First-principles data

crystal	space group	measured	method	calculated band gap [eV]
rock salt GaN	Fm-3m	GaN (P63mc): band gap 3.34 eV	GGA-PBE	0.40